DFT results

We ran PBE on the (110) surface of TiNiSi (F-43m) (9.8 Å film) and found that its ionisation energy is 4.09 eV.
When a 2D sheet of monoclinic BiVS<sub>2</sub>Se<sub>2</sub> (Pm, monoclinic) (1-layer) is calculated with PBE+D3(BJ) (remark: doubtful), the density of states N(E) averaged over approximately E<sub>F</sub> ± 0.2 eV is 0.270 states/eV per atom.
We ran SevenNet-0 (machine-learned potential) on Fe substituting for Ga in In2GaAlN4 (P21) (1 in 4) and found that its substitution energy E<sub>sub</sub> is 1.95 eV.
When tetragonal V<sub>2</sub>CoNiSi<sub>2</sub> (P-4m2, tetragonal) is calculated with PBE, the maximum site-projected spin moment is 0.317 Bohr magnetons.
We ran PW91 on a (110) slab of CsCl-type LiAg (11.1 Å slab) (remark: doubtful: it includes the strain energy of another functional's geometry) and found that its specific surface energy is 0.64 J m-2.
When Sb2SeTe2 (R3m) is calculated with PBE+D3(BJ), the volume per atom is 29.5 Å³ per atom. As measured, Sb2SeTe2 (R-3m) has a volume of 30.32 Å³/atom (302 K, diffraction).
When a (11-20) slab of rhombohedral Mg<sub>2</sub>AsI (R3m, rhombohedral) (6.6 Å slab) is calculated with PBEsol, the ionisation energy is 4.93 eV.
We ran MACE-MPA-0 (machine-learned potential) on K2Pd3Te4 (Fddd) and found that its volume per atom is 30.6 Å³ per atom.
We ran vdW-DF-cx on CoNiH2 (P4/mmm) (remark: doubtful: it includes the strain energy of another functional's geometry) and found that its E<sub>mix</sub> (ref. NiH and CoH, both Fm-3m) is 36.50 meV per atom.
When monoclinic ordered Sn<sub>0.5</sub>Ge<sub>0.5</sub>Se<sub>2</sub> (C2/m, monoclinic) is calculated with PBE+D3(BJ), the volume per atom is 23.9 Å³ per atom.
We ran GFN1-xTB (tight binding) on a neutral Ge vacancy (site 3 of 5) in Ge5Si9 (Cm) (42-atom cell) and found that its calculated E<sub>gap</sub> (HOMO-LUMO) is 0.000 eV.
We ran PBE on a (11-20) slab of rhombohedral InAlPSb (R3m, rhombohedral) (6.4 Å slab) and found that its mean nearest-neighbour (NN) spacing is 2.525 angstrom, its separation of the film's two opposite outermost atomic planes is 5.254 angstrom and its minimum distance between any two atoms is 2.374 angstrom.
When a neutral missing Mg atom (7-fold site) in α-Mg<sub>3</sub>Sb<sub>2</sub> (in-plane strain: -1.5% biaxial, plane: (0001), cell size: 45 atoms, μ_Mg at the Mg-rich limit) is calculated with LAK (remark: doubtful: it includes the strain energy of another functional's geometry), the formation energy E<sub>f</sub> is 1.46 eV.
When the (0001) surface of Hf (P6/mmm) (13.1 Å film) is calculated with revPBE, the density of states N(E) averaged over approximately E<sub>F</sub> ± 0.2 eV is 0.680 states/eV per atom.
When Cl incorporated on the O sublattice in tetragonal MgCr<sub>2</sub>O<sub>4</sub> (I4<sub>1</sub>/amd, tetragonal) (1 in every 16 substituted) is calculated with PBEsol (remark: doubtful), the cell spin magnetic moment is 0.115 Bohr magnetons and the maximum site-projected spin moment is 2.408 Bohr magnetons.
When a (100) slab of monoclinic SiO<sub>2</sub> (P2<sub>1</sub>, monoclinic) (4.3 Å slab) is calculated with non-SCC DFTB (tight binding), the specific surface energy is 0.71 J m-2. Experiment gives SiO2 (phase not stated) a mean surface energy of 0.287 J/m² (surface free energy in vacuo).
We ran PBEsol on a 2D sheet of NiO and found that its work function Φ is 5.04 eV.
When Zn incorporated on the Li sublattice in rhombohedral LiBiCl<sub>6</sub> (R-3, rhombohedral) (1 in every 4 substituted) is calculated with PBE, the cell spin magnetic moment is 0.922 Bohr magnetons and the maximum site-projected spin moment is 0.055 Bohr magnetons.
When neutral antisite Se on the Pb sublattice in rhombohedral ordered PbS<sub>0.5</sub>Se<sub>0.5</sub> (R-3m, rhombohedral) (28-atom host supercell, chemical potentials taken from the elemental phases) is calculated with r2SCAN (remark: doubtful: it includes the strain energy of another functional's geometry), the formation energy E<sub>f</sub> is 2.66 eV.
We ran PBE on beta-GaCo and found that its volume per atom is 12.0 Å³ per atom. In the lab, it shows a volume of 11.98 Å³/atom (diffraction).
We ran PET-OMat-S (machine-learned potential) on a (100) slab of orthorhombic MgCdZn<sub>3</sub>Se<sub>5</sub> (Imm2, orthorhombic) (8.2 Å slab) and found that its specific surface energy is 0.31 J m-2.
When a sheet of PtSSe (P21/m) (1 layer) is calculated with PBE+D3(BJ), the EA is 4.39 eV.
When Ga4Te2SeS (P3m1) is calculated with r2SCAN, the calculated largest gap near E<sub>F</sub> is 0.460 eV and the calculated E<sub>gap</sub> (HOMO-LUMO) is 0.460 eV.
When LuVS6 (Pm) is calculated with PBE+D3(BJ), the unit-cell edge length a is 4.994 angstrom, the length of lattice vector b is 3.369 angstrom, the unit cell dimension c is 9.034 angstrom, the mass per unit volume is 4.602 g/cm³, the mean nearest-neighbour (NN) spacing is 2.276 angstrom and the interaxial angle β in the conventional cell is 96.87 degrees.